Calculated properties

## Au5Ag6Sb3 [P3m1, no. 156]
SevenNet-0 (machine-learned potential) results
volume: 20.4 Å3/atom

## LuTaO4 [P-4m2], at 12 GPa
PBEsol results
remark: doubtful
volume: 10.3 Å3/atom
observed: LuTaO4 (P2/c) at ambient pressure: volume 11.92 Å³/atom (diffraction)

## ZrTiN2 [P4/mmm], -2.4% biaxial strain in the (001) plane
PBEsol results
volume: 10.3 Å3/atom

## SrCa6Si [P4/mmm, no. 123]
LDA results
volume: 32.3 Å3/atom

## MoSeTe [P63mc], +1.6% biaxial strain in the (0001) plane
PET-OMat-S+D3(BJ) (machine-learned potential) results
volume: 22.3 Å3/atom

## Au2PbGeSe4 [I-4]
PBE results
volume: 29.1 Å3/atom

## monoclinic gallium oxide, ε_biax = +1.5% in the (010) plane
MACE-MPA-0 (machine-learned potential) results
volume: 11.2 Å3/atom
observed: unstrained Ga2O3 (C2/m): volume 10.44 Å³/atom (273 K, diffraction)

## InVC2 [R3m, no. 160], ε_biax = +1.5% in the (11-20) plane
PBEsol results
volume: 13.8 Å3/atom

## tritungsten carbide [Pnma, no. 62], ε_biax = -2.4% in the (010) plane
r2SCAN results
volume: 12.8 Å3/atom

## yttrium niobate [I-4m2, no. 119]
PBE results
volume: 15.1 Å3/atom
observed: YNbO4 (C2/c): volume 12.22 Å³/atom (diffraction)

## trigonal selenium [P3221, no. 154], at p = 4.5 GPa
PBE+D3(BJ) results
volume: 21.7 Å3/atom
observed: Se (P3121) at ambient pressure: volume 27.26 Å³/atom (diffraction)

## LuPtSn2 [P4/mmm]
PBEsol results
volume: 20.5 Å3/atom

## MnTiO3 [Imma]
rigid-ion Morse (force field) results
remark: not the ground state
volume: 10.7 Å3/atom
observed: MnTiO3 (R-3): volume 10.89 Å³/atom (diffraction)

## CuAlO2 [I4mm], at 8 GPa
PBE+D3(BJ) results
volume: 11.3 Å3/atom
observed: CuAlO2 (R-3m) at ambient pressure: volume 10.04 Å³/atom (diffraction)

## La2GaAl2As [Imm2, no. 44], ε_biax = +1.6% in the (001) plane
PBE results
volume: 24.6 Å3/atom

## ordered In0.5Ga0.5N [Cm, no. 8]
MACE-MPA-0 (machine-learned potential) results
volume: 13.8 Å3/atom